Calculated properties

BiAsSeTe2 [R3m, rhombohedral] by HSE06 hybrid DFT => calculated VBM–CBM gap 0.22 eV
α-caesium lead triiodide by GW (G0W0 from PBE) => calculated VBM–CBM gap 2.07 eV
Ag3BiO3 [R3c, rhombohedral] by HSE06@PBE => calculated VBM–CBM gap 2.73 eV
InGaAl2O6 [R3, rhombohedral], +1.5% uniaxial strain along [11-20] by HSE06@PBE => calculated VBM–CBM gap 4.39 eV
Sr2HfPbO6 [Amm2, orthorhombic] by LAK => calculated VBM–CBM gap 1.66 eV
anatase hafnium(IV) oxide by HSE06 hybrid DFT => calculated VBM–CBM gap 6.05 eV; vs measured: HfO2 (monoclinic, P21/c): band gap 6.0 eV (approximate)
Mg2Zn3O5 [I-4m2] by SCAN => calculated VBM–CBM gap 1.84 eV; vs measured: Zn0.6Mg0.4O (alloy, wurtzite, P63mc): optical gap 4.35 eV (film, 298 K, direct-gap plot, excitonic edge, barrier layer, optical transmittance)
Al2PAs [R3m, rhombohedral], +1% uniaxial strain along [0001], other dimensions held by HSE06@PBE => calculated VBM–CBM gap 2.04 eV
In4N3F3 [C2, monoclinic], on the lattice of Sc4N3F3 by DFT (PBE) => calculated VBM–CBM gap 0.27 eV
MnMoAs2Cl2 [Cm, monoclinic] by optB88-vdW => calculated VBM–CBM gap 0.00 eV
TaMo3N2 [C2/m] by DFT (PBE) => calculated VBM–CBM gap 0.00 eV
CuGaSSe [I212121, orthorhombic] by DFT (PBE) => calculated VBM–CBM gap 0.37 eV; vs measured: CuGaSSe (I-42d): band gap 2.08 eV (experimental value quoted from Samanta)